WRh2 (Immm) by LDA+SOC => computed bandgap energy 0.00 eV
ilmenite-type magnesium metagermanate by optPBE-vdW => computed bandgap energy 3.68 eV; vs experiment: MgGeO3 (Pbca): optical gap 5.68 eV (polycrystal, 295 K, diffuse reflectance)
calcite calcium carbonate, under biaxial strain of +1.5% in the (10-10) plane by MN12-SX => computed bandgap energy 6.96 eV
trigonal AcCuSO6 (P312) by HSE => computed bandgap energy 2.47 eV
Ni2Ge (Pmmn) by HISS => computed bandgap energy 0.00 eV
tetragonal Ba2ZrGeO6 (P4/mmm) by HSE => computed bandgap energy 3.47 eV
trigonal ScAl2N3 (P3m1), at 12 GPa by HSE => computed bandgap energy 4.17 eV
Fr2WOCl5 (I4mm), +3% biaxial strain in the (001) plane by SG4 => computed bandgap energy 0.00 eV
blue gold (AuIn2) by HSE => computed bandgap energy 0.00 eV; vs experiment: band gap 0 eV (a metal, no gap)
rhombohedral NaLa2FeO6 (R-3) by GGA-PBEsol (remark: doubtful: two programs disagree under PBEsol) => computed bandgap energy 0.81 eV
cubic MgBe3Te4 (P-43m) by HSE => computed bandgap energy 2.85 eV
trigonal In5AlAs2Sb4 (P3m1) by revTPSS => computed bandgap energy 0.00 eV
ZrTiZnGa (I-4m2) by rev-vdW-DF2 => computed bandgap energy 0.00 eV
2H-cuprous aluminate by LDA => computed bandgap energy 1.97 eV
Mg3BN3 (P4/mmm) by mBJ => computed bandgap energy 1.20 eV
tetragonal NiLi3 (P4/mmm), lattice parameters set to NiAu3 values by GGA-PBEsol => computed bandgap energy 0.00 eV